{"compound": "Nb6RbSe8", "space_group": "P-3", "method": "r2SCAN+rVV10", "bulk modulus [GPa]": 90}
{"compound": "La2O2(CO3)", "space_group": "Ama2", "method": "DFT (r2SCAN)", "bulk modulus [GPa]": 115}
{"compound": "Nb6GaC4", "space_group": "Cmcm", "method": "DFT (r2SCAN)", "density [g/cm³]": 7.85, "energy above competing phases [meV/atom]": 19, "cohesive energy [eV/atom]": 7.18, "states at Fermi level [per eV per atom]": 0.35}
{"compound": "PrCsSe2", "space_group": "R-3m", "method": "r2SCAN+rVV10", "volume [Å³ per atom]": 34.9}
{"compound": "Sb2OS2", "space_group": "P4/nmm", "method": "HSE06+D3", "volume [Å³ per atom]": 19.1, "expt.": "Sb2OS2 (P-1): volume 22.01 Å³/atom (diffraction)"}
{"compound": "Al3Co4Fe", "space_group": "Im-3m", "method": "DFT (r2SCAN)", "shear modulus [GPa]": 96, "Young's modulus [GPa]": 249}
{"compound": "Sb2S3", "space_group": "R-3m", "method": "r2SCAN+D4", "bulk modulus [GPa]": 34, "expt.": "Sb2S3 (Pnma): bulk modulus 27.2 GPa (300 K, synchrotron powder XRD)"}
{"compound": "triclinic MoZnO4", "method": "DFT (r2SCAN)", "bulk modulus [GPa]": 73}